Simulation summary

1. Mn3MgLi2O8 (space group R-3m), neutral manganese antisite on the lithium site, supercell of 28 atoms: DFT-PBE (remark: doubtful) largest atomic spin magnetic moment 3.619 μB
2. Ga4AlP5, (100) film, about 9 Å thick ({310} on the underlying cubic axes), with B for the outermost Ga: PBE0@PBE calculated lowest direct band-gap energy E_dir 2.268 eV
3. ZnCd2MgO4 (space group Amm2), neutral zinc vacancy, 32-site supercell, all Δμ = 0 relative to the elemental phases: SevenNet-0 (machine-learned potential) formation enthalpy 5.04 eV
4. SiP, neutral silicon antisite on the phosphorus site (site 1 of 3) in a sheet, 36-atom simulation cell, P-rich chemical potentials: MACE-MPA-0 (machine-learned potential) formation enthalpy 1.46 eV
5. GeC3 (space group P-4m2): DFT-PBEsol mean atomic volume 8.6 Å³ per atom
6. Cd3Mg2SeTe4 (space group Cm): SevenNet-l3i5 (machine-learned potential) (remark: without LO-TO splitting) maximum zone-center phonon frequency (no LO-TO splitting) 244 cm⁻¹
7. Fe2KAs2 (space group I4/mmm): PET-OMat-S (machine-learned potential) mean atomic volume 20.0 Å³ per atom
8. Ag5PS4ICl (space group Pm): HSE06@PBE calculated energy gap 2.32 eV
9. In4AlP2As3 (space group C2), (100) surface, 18.7 Å film: PBE0@PBE E_vac − E_VBM 5.00 eV
10. ZnAuLa2 (space group P4/mmm): DFT-PBE formation energy from the elements -0.56 eV atom⁻¹
11. Sb2SeTe2 (space group R3m), free-standing 2D crystal, N = 2 layers: PET-OMat-S+D3(BJ) (machine-learned potential) energy of cleavage 0.41 J/m2
12. GaAl2P2As (space group P3m1), (11-20)-oriented surface, slab thickness = 5.9 Å: DFT-PBEsol γ_surf 0.93 J/m2
13. Cd6TeSSe4 (space group Cm): Stillinger-Weber (force field) mean atomic volume 28.1 Å³ per atom
14. IrTiSi2 (space group P2_1/m), (001)-oriented surface, slab thickness = 18.1 Å: DFT-PBEsol workfunction 4.93 eV
15. Zr2Au (space group I4/mmm): DFT-PBE density of states N(E) averaged over approximately EF ± 0.4 eV 0.689 states/eV per atom
16. CuCoFe2 (space group Pmmm): EAM (force field) VRH shear modulus G 40.47 GPa, modulus of elasticity (Hill average) 110.2 GPa
17. SnHf (space group P2_13), (001)-oriented surface, slab thickness = 11.2 Å: DFT-PBE workfunction 3.90 eV
18. Ti (space group Fm-3m), (110)-oriented surface, slab thickness = 14.3 Å: revPBE (remark: doubtful: it includes the strain energy of another functional's geometry) γ_surf 1.76 J/m2; vs experimental value: Ti (P63/mmc): mean surface energy 1.7 J/m²
19. In2GaAlS6 (space group R3): mBJ (remark: doubtful) calculated widest gap in the density of states around EF 2.300 eV, calculated electronic gap between occupied and empty levels 2.300 eV
20. FeMn (space group P4/mmm): DFT-PBEsol (remark: doubtful) a 2.434 Å, lattice parameter c 3.444 Å, mass density 9.017 g cm⁻³, average nearest-neighbour interatomic distance 2.434 Å, smallest interatomic separation 2.434 Å
21. InSc2YN4 (space group C2/m): DFT-PBE mean atomic volume 12.7 Å³ per atom
22. Sn2Pt, thin film exposing the (111) face, about 11 Å thick, with indium in place of the outermost tin: DFT-PBEsol density of states N(E) averaged over approximately EF ± 0.2 eV 0.448 states/eV per atom
23. In3P2As (space group Imm2), (100) surface, 4.2 Å film: DFT-PBEsol electron affinity (EA) 3.65 eV
24. Cu2STe (space group P4mm), free-standing 2D crystal, 1L: PBE+D3 energy of cleavage 0.75 J/m2
25. graphite (C) (space group P63/mmc), sheet, 1 layer: LAK (remark: doubtful) workfunction 4.21 eV; vs experimental value: C (graphene, P63/mmc): work function 4.39 eV (monolayer, threshold X-PEEM)
26. MoSeS, free-standing 2D crystal: hybrid DFT (HSE06) electron affinity (EA) 3.65 eV
27. D019 Ni3Zr: AM05 density of states N(E) averaged over approximately EF ± 0.4 eV 0.357 states/eV per atom
28. hexagonal WO3 (space group P6/mmm): MACE-MPA-0 (machine-learned potential) mean atomic volume 15.7 Å³ per atom; vs experimental value: volume 14.99 Å³/atom (diffraction)
29. Al3Li5Ca4 (space group P2/m): DFT-PBEsol (remark: doubtful) mixing energy relative to CaAl2 and CaLi2 in the Fd-3m structure -7.308 meV/atom
30. Cd3MgO4 (space group Amm2): DFT-PBEsol mean atomic volume 15.8 Å³ per atom
31. SiGeO4 (space group C222_1): revPBE+D3(BJ) (remark: doubtful: it includes the strain energy of another functional's geometry) formation energy from the elements -2.12 eV atom⁻¹
32. BiSnSbTe4 (space group R3m), free-standing 2D crystal, N = 2 layers: rev-vdW-DF2 calculated lowest direct band-gap energy E_dir 0.453 eV